Simulation summary

CrSi2 (Fddd); DFT (PBEsol); K0: 210 GPa [experiment: CrSi2 (P6222): bulk modulus 172 GPa (single crystal)]